crystal  symmetry  case  theory  remark  result  lab value
Cs2Ag2TiS4  P42/mcm  on the r2SCAN+rVV10 structure  PBE0  -  calculated band gap 3.1 eV  band gap = 2.44 eV (optical absorption)
iridium(IV) sulfide (IrS2)  Pnma, no. 62  on the r2SCAN structure  G₀W₀@r²SCAN  -  calculated band gap 1.0 eV  optical gap = 0.9 eV (300 K, direct)
Al2Ca3O12Si3  Ia-3d, no. 230  -  optB86b-vdW  -  elastic constant C33 308 GPa; elastic constant C44 97.6 GPa; elastic constant C66 97.6 GPa  C44 = 104.6 GPa (grossular, garnet, single crystal, 298 K, 99 mol% grossular)
Co2FeGa  Fm-3m, no. 225  -  RPBE  -  magnetic moment 1.3 μB per atom  saturation moment per atom = 1.292 μB
Heusler Co2MnSi  -  -  HSE06  -  volume 11 Å³ per atom  volume = 11.09 Å³/atom (diffraction)
Sr2CuO2Cl2  I4/mmm  -  r²SCAN0  -  spin moment of Cu 0.73 μB  ordered moment = 0.34 μB (K2NiF4 type, single crystal, for Cu, 10 K, neutron diffraction)
CrOCl  Pmmn  -  r²SCAN+D3  -  elastic constant C33 31.6 GPa; elastic constant C44 12.7 GPa; elastic constant C66 62.1 GPa  -
Cu3Au-type Pt3Sc  -  -  PBEsol  -  volume 15 Å³ per atom  volume = 15.50 Å³/atom (diffraction)
manganese bismuth telluride (Bi2MnTe4)  R-3m, no. 166  -  vdW-DF-cx  -  formation energy -0.2 eV per atom  -
rutile stannic oxide  P42/mnm, no. 136  -  BEEF-vdW  -  volume 13 Å³ per atom  volume = 11.92 Å³/atom (diffraction)
mercurous sulphate (Hg2SO4)  P2/c, no. 13  -  HSEsol  -  calculated least direct gap 4.13 eV  -
cubic vanadium mononitride  -  -  revPBE  -  lattice constant a 4.143 Å  a = 4.129 Å (fcc)
ferrous orthotitanate (Fe2TiO4)  Imma, no. 74  -  optB86b-vdW  -  volume 11 Å³ per atom  Fe2TiO4 (Fd-3m): volume = 11.14 Å³/atom (diffraction)
C40 tantalum disilicide  P6422, no. 181  -  PBE+D3  -  volume 14 Å³ per atom  volume = 14.47 Å³/atom (diffraction)
neodymium hexaboride (NdB6)  Pm-3m, no. 221  -  r²SCAN0  4f levels left out  calculated band gap 0.0 eV  -
Hg3Se2Br2  C2/m  -  vdW-DF3-opt2  -  lattice constant a 17.520 Å; lattice constant b 9.302 Å; lattice constant c 10.000 Å; cell angle β 90.62 degrees  a = 17.529, b = 9.408, c = 9.775 Å (on the paper's own axes)
As2In2Sr  P63/mmc, no. 194  -  PBE+D3  -  formation energy -0.6 eV per atom  -
rubidium iron molybdate (RbFeMo2O8)  P-3m1, no. 164  -  PBE+D3  D3 may have made this false  formation energy -1.9 eV per atom  -
lanthanum zirconium oxide pyrochlore  -  -  optB86b-vdW  -  bulk modulus 165 GPa  bulk modulus = 168 GPa (powder, synchrotron XRD in a diamond anvil cell)
CsCl-type thallous iodide  -  -  HSEsol  -  calculated least direct gap 2.41 eV  TlI (Cmcm): band gap = 2.8 eV
calcite-type gallium orthoborate  R-3c, no. 167  -  revTPSS  -  formation energy -2.1 eV per atom  -
lithium strontium aluminum fluoride (LiSAF)  -  -  r2SCAN  -  isotropic shear modulus 31.9 GPa; isotropic Young's modulus 82.4 GPa; isotropic Poisson's ratio 0.291; elastic constant C11 106 GPa; elastic constant C12 40.5 GPa; elastic constant C13 48.8 GPa  Young's modulus = 109 GPa (trigonal, 300 K)
orthoferrite YbFO  -  -  PBE+U  -  calculated band gap 0.0 eV  optical gap = 2.1 eV (orthorhombic)
orthoferrite samarium ferrite  Pnma, no. 62  -  vdW-DF3-opt2  4f levels left out  calculated least direct gap 0.47 eV  optical gap = 2.06 eV
AuI3Rb  C2/m, no. 12  on the r2SCAN+rVV10 structure  LAK  -  calculated least direct gap 0.73 eV  -
YAB (YAl3(BO3)4)  R32  -  MS2  -  elastic constant C33 269 GPa; elastic constant C44 73.5 GPa; elastic constant C66 101 GPa  C33 = 270.9 GPa (295 K, ultrasonic pulse-echo), C44 = 74.9 GPa (295 K, ultrasonic pulse-echo)
La10OSe14  I41/acd, no. 142  -  vdW-DF-cx  -  lattice constant a 15.806 Å; lattice constant c 20.859 Å  a = 15.92, c = 21.065 Å (293 K, diffraction)
rhombohedral potassium iodate  -  -  B3LYP  -  formation energy -0.9 eV per atom  KIO3 (P1): formation enthalpy = -501.4 kJ/mol (298 K)
Ag7P3PbS12  P21/c, no. 14  -  optB88-vdW  -  lattice constant a 10.924 Å; lattice constant b 9.864 Å; lattice constant c 21.413 Å; cell angle β 119.09 degrees  -
Rb3Nb2AsSe11  Cc  -  B3LYP  -  volume 34 Å³ per atom  volume = 29.12 Å³/atom (diffraction)
M-fergusonite samarium orthoniobate  -  -  PBEsol  -  static dielectric constant 21  static permittivity = 18.8 (ceramic, microwave frequency (GHz))
Ir3Ge7-type trimolybdenum heptaantimonide  -  -  rVV10  -  longitudinal speed of sound 4.50 km/s; transverse speed of sound 2.44 km/s; Debye temperature 283 K  Debye temperature = 283 K (polycrystal, calorimetric, relaxation calorimetry)